DFT results

ordered InSe0.5S0.5 (P3m1, trigonal), 2D slab, 2-layer stack / TPSS / ionization energy 5.82 eV
ordered Cs0.5Rb0.5I (R-3m, rhombohedral), (11-20) surface, 5.4-Å-thick slab / revPBE / ionization energy 4.99 eV
tin(IV) fluoride (I4/mmm, tetragonal), 2D slab, 2-layer stack / LDA / ionization energy 10.97 eV
ordered Cd0.5Hg0.5S0.5Te0.5 (P3m1, trigonal), (11-20) surface, 6.6-Å-thick slab / r²SCAN+D3(BJ) / ionization energy 5.76 eV
CdHgZnTe3 (Imm2, orthorhombic), (100) surface, 9.0-Å-thick slab / PBEsol / ionization energy 5.07 eV
Ga3AsSb2 (I-4m2, tetragonal), (100) surface, 6.3-Å-thick slab / rSCAN / ionization energy 4.83 eV
Cs2SnBr2I4 (Imm2, orthorhombic), (110) surface, 20.6-Å-thick slab / HSE06@PBE / ionization energy 6.42 eV
rhombohedral germanium selenide, (11-20) surface, 15.7-Å-thick slab / HSE06@PBE / ionization energy 4.90 eV [expt.: GeSe (orthorhombic layered, Pnma): ionisation energy = 5.48 eV (XPS)]
germanium nitride, (0001) slab, thickness ~8 Å, P replacing the outermost N atoms / LDA / ionization energy 5.99 eV
diamond cubic silicon (Fd-3m, cubic), (111) surface, 9.5 Å thick hydrogen-passivated film / PBEsol / ionization energy 4.80 eV
Na3PN2O6 (Imm2, orthorhombic), (010) surface, 5.2-Å-thick slab / revPBE / ionization energy 4.75 eV
ZnAlGaP2I2, sheet / LAK (remark: doubtful) / ionization energy 5.50 eV
yttrium niobate (P21, monoclinic), (100) surface, 5.1-Å-thick slab / r²SCAN (remark: doubtful) / ionization energy 7.05 eV
SrIn2SbP (P63mc, hexagonal), (11-20) surface, 4.4-Å-thick slab / PBE / ionization energy 3.76 eV
CsKBr2 (R-3m), (11-20) surface, 9.9 Å film / WC / ionization energy 5.47 eV
ordered GaP0.8As0.2 (Cm, monoclinic), (010) surface, 7.9-Å-thick slab / WC / ionization energy 5.32 eV